DFT results

VIn2AlO6 (R3); DFT (r2SCAN); volume 10.8 Å³/atom
tetragonal GeMg<sub>2</sub>Rh<sub>4</sub>Zr (P4/mmm, No. 123); MACE-MPA-0 (machine-learned potential); volume 15.3 Å³/atom
tetragonal Gd<sub>3</sub>OZr (P-4m2, No. 115); MACE-MPA-0 (machine-learned potential); volume 23.3 Å³/atom
C4H5NO4Se (P-1), +0.8% uniaxial strain along [010]; rVV10; volume 10.5 Å³/atom
hexagonal Bi<sub>2</sub>CuZr<sub>6</sub> (P-62m, No. 189); DFT (r2SCAN); volume 22.4 Å³/atom
monoclinic Nb<sub>6</sub>W (C2/m, No. 12); PET-OMAD-S (machine-learned potential); volume 17.2 Å³/atom
rhombohedral AlHgN<sub>3</sub>O<sub>6</sub> (R3, No. 146); DFT-PBEsol; volume 21.3 Å³/atom
cubic AlCo<sub>2</sub>Ni (Fm-3m, No. 225), uniaxial [111] strain of -1.6%; PET-OMat-S (machine-learned potential); volume 11.2 Å³/atom
monoclinic Au<sub>2</sub>InPd<sub>7</sub>Sn<sub>2</sub> (Cm, No. 8), P = 5 GPa; DFT (r2SCAN); volume 16.2 Å³/atom
orthorhombic Ga<sub>4</sub>NP<sub>2</sub>Sb (Pmm2, No. 25); DFT (r2SCAN); volume 19.6 Å³/atom
MnPdP (P4/nmm); DFT-PBEsol; volume 13.2 Å³/atom
monoclinic BiSbSeTe<sub>2</sub> (C2, No. 5); DFT-PBEsol; volume 30.5 Å³/atom
hexagonal Co<sub>6</sub>Si<sub>6</sub>Zr (P6/mmm, No. 191); DFT (r2SCAN); volume 11.8 Å³/atom
orthorhombic Al<sub>2</sub>Co<sub>5</sub>In (Cmmm, No. 65); DFT (r2SCAN); volume 12.4 Å³/atom
tetragonal AlB<sub>4</sub>N<sub>5</sub> (I-4, No. 82); GFN1-xTB (tight binding); volume 6.9 Å³/atom
tetragonal CuFSrTe (P4/nmm, No. 129); hybrid DFT (HSE06); volume 21.0 Å³/atom
orthorhombic CoMoTi (Imm2, No. 44); DFT-PBEsol; volume 13.6 Å³/atom
InGeP (P3m1), +1.5% biaxial strain in the (0001) plane; PET-OMat-S (machine-learned potential); volume 26.3 Å³/atom
Ga4Al4Te3SeS4 (P3m1), -1.5% uniaxial strain along [11-20]; rev-vdW-DF2; volume 25.4 Å³/atom
tetragonal NbRu<sub>2</sub>Ti<sub>2</sub>V<sub>2</sub>Zr (P-4m2, No. 115); hybrid DFT (HSE06); volume 16.1 Å³/atom
orthorhombic Ag<sub>3</sub>Al<sub>4</sub>Cu (Pmmm, No. 47); MS2; volume 15.5 Å³/atom
rhombohedral In<sub>6</sub>MoO<sub>12</sub> (R-3, No. 148); DFT-PBEsol; volume 12.2 Å³/atom
monoclinic CdCo<sub>4</sub>Mg<sub>6</sub>Si<sub>4</sub>Zn (Cm, No. 8); DFT (r2SCAN); volume 15.2 Å³/atom
trigonal CoCuNiSn<sub>2</sub> (P3m1, No. 156); MACE-MPA-0 (machine-learned potential); volume 16.0 Å³/atom
hexagonal Al<sub>3</sub>MnNiPtZr<sub>3</sub> (P-6, No. 174); DFT (r2SCAN); volume 16.5 Å³/atom
orthorhombic CaCu<sub>3</sub>O<sub>4</sub> (Cmmm, No. 65), uniaxial [010] strain of -1.5%; DFT-PBEsol (remark: doubtful); volume 11.8 Å³/atom
rhombohedral B<sub>6</sub>InSb<sub>7</sub> (R3, No. 146); DFT (LDA); volume 19.2 Å³/atom
hexagonal CoSn<sub>8</sub> (P-62m, No. 189); SG4; volume 24.1 Å³/atom
tetragonal Al<sub>2</sub>Ba<sub>3</sub>O<sub>6</sub> (I4/mmm, No. 139); SevenNet-0 (machine-learned potential); volume 15.2 Å³/atom
trigonal F<sub>6</sub>NiRh (P-31c, No. 163); DFT (r2SCAN); volume 11.4 Å³/atom
tetragonal Ga<sub>2</sub>InP<sub>4</sub>Ti (P-42m, No. 111); DFT-PBEsol; volume 21.8 Å³/atom
orthorhombic SiZr<sub>2</sub> (Pnma, No. 62); DFT-PBEsol; volume 19.1 Å³/atom; vs measured: SiZr2 (I4/mcm): volume = 19.29 Å³/atom (diffraction)